DFT results

At the a Pourbaix diagram (r²SCAN, with tabulated energies of ions and oxides) level, B2 CoAl (pH: 1) shows a Gibbs free energy relative to the stable Pourbaix phases at 1.23 V and pH 1 of 5.53 eV per atom, an atomic fraction lost to dissolution or gas evolution at pH 1 and 1.23 V (excluding O and H) of 100 % and a volume ratio of oxygen-containing solid products to the parent phase at pH 1 and 1.23 V of 0.0.